formula	symmetry	measured	theory	result
Sc(AsF$_{6}$)F$_{2}$	P$\bar{1}$, No. 2	-	r2SCAN+rVV10	theoretical least direct gap 6.19 eV
rutile-type ZrO$_{2}$	P4$_{2}$/mnm, No. 136	ZrO2 (monoclinic, P21/c): smallest direct gap = 5.3 eV (electron energy loss spectroscopy), density = 5.83 g/cm³ (theoretical density)	hybrid DFT (HSE06)	theoretical least direct gap 5.28 eV; density 5.35 g/cm³